DFT results

We ran HSE on TaNb₃As₄O₄ (Cm) and found that its volume per atom is 19.9 A^3/atom. When KNaAsH (P3m1) is calculated with HISS, the volume per atom is 24.8 A^3/atom. When Cs₂SnCl₄Br₂ (I4/mmm) is calculated with MS-PBEl, the volume per atom is 38.6 A^3/atom. We ran MS-PBEl on C54 TiGe₂ (+1% biaxial strain in the (001) plane) and found that its volume per atom is 16.1 A^3/atom. In experiments on unstrained TiGe2 (Fddd), the volume is 15.97 Å³/atom (diffraction). When Ti2Se3 (R-3c) (+1% biaxial strain in the (0001) plane) is calculated with MACE-MPA-0 (machine-learned potential), the volume per atom is 21.2 A^3/atom. We ran r2SCAN+SOC on Ag₂MgGeSe₂Te₂ (C2) and found that its volume per atom is 28.8 A^3/atom. When Sc3RuLiAg (I4/mmm) is calculated with r²SCAN, the volume per atom is 18.8 A^3/atom. When SeOF₂ (P1) is calculated with rVV10, the volume per atom is 16.8 A^3/atom. Experiment gives SeOF2 (Pca21) a volume of 16.44 Å³/atom (diffraction). We ran PET-OMat-S (machine-learned potential) on Zn₇Sn₃ (C2/m) and found that its volume per atom is 20.0 A^3/atom. We ran r²SCAN on NbTa₅C₆ (P3̄m1) and found that its volume per atom is 11.1 A^3/atom. We ran GGA-PBEsol on RbKAs2F8 (C2) and found that its volume per atom is 18.1 A^3/atom. When Sn2Cd3SeTe4 (R-3m) is calculated with rVV10, the volume per atom is 29.9 A^3/atom. We ran HSE on V4Ni (C2/m) (-3% biaxial strain in the (001) plane) and found that its volume per atom is 12.2 A^3/atom. When tetragonal SiS2 (I-42d) (+0.5% uniaxial strain along [100]) is calculated with GGA-PBEsol, the volume per atom is 21.8 A^3/atom. When unstrained SiS2 (I-42d) is measured, the volume is 21.34 Å³/atom (diffraction). We ran LDA on LaScO₂Te (I4mm) and found that its volume per atom is 18.2 A^3/atom. We ran optPBE-vdW on Ta₂VSi₂Ge (Cmmm) and found that its volume per atom is 15.6 A^3/atom. When Hf3NiN (Cmcm) is calculated with GGA-PBEsol, the volume per atom is 15.2 A^3/atom. We ran GGA-PBEsol on MgCuAl (I4mm) and found that its volume per atom is 15.6 A^3/atom. We ran r2SCAN+D3(BJ) on N (P6₃/mmc) (at 1 GPa) (remark: doubtful: two programs disagree under rVV10) and found that its volume per atom is 18.1 A^3/atom. We ran r²SCAN on MgZn₅S₂Se₄ (Cm) (-1% uniaxial strain along [001]) and found that its volume per atom is 22.1 A^3/atom. When CaRhP (P6₃/mmc) is calculated with rev-vdW-DF2, the volume per atom is 19.3 A^3/atom. We ran PET-OMat-S (machine-learned potential) on BaNiO₃ (P6₃mc) and found that its volume per atom is 13.6 A^3/atom. As measured, it has a volume of 13.20 Å³/atom (diffraction). When ScGaAl2N4 (P4mm) is calculated with GGA-PBEsol, the volume per atom is 9.4 A^3/atom. We ran MACE-MPA-0 (machine-learned potential) on Sr₅CdO₆ (C2/m) and found that its volume per atom is 16.8 A^3/atom. We ran PET-OMat-S (machine-learned potential) on Al3P2As (P3m1) (+1.5% biaxial strain in the (0001) plane) and found that its volume per atom is 22.2 A^3/atom. When Mg₂ScZrAu₂In₂ (P4̄m2) is calculated with r²SCAN, the volume per atom is 20.0 A^3/atom. When SiCl₃ (R3̄) (at 2 GPa) is calculated with LDA, the volume per atom is 22.1 A^3/atom. We ran PET-OMat-S (machine-learned potential) on ordered Ti₀.₅Hf₀.₅ (Pmma) and found that its volume per atom is 19.9 A^3/atom. We ran HSE on Rh₂NiAl₃ (P4/mmm) and found that its volume per atom is 12.7 A^3/atom. We ran WC on SrTiCl₆ (R3̄m) (remark: doubtful: it relaxed to a cell whose proportions differ from the given one's by over 8%) and found that its volume per atom is 38.9 A^3/atom. We ran GGA-PBEsol on Rb₂PbSe₂O₈ (R3̄m) and found that its volume per atom is 16.2 A^3/atom. When Cs₂TeBr₆ (I4/mmm) is calculated with PET-OMat-S (machine-learned potential), the volume per atom is 40.7 A^3/atom. When Cs2TeBr6 (Fm-3m) is measured, the volume is 35.85 Å³/atom (diffraction).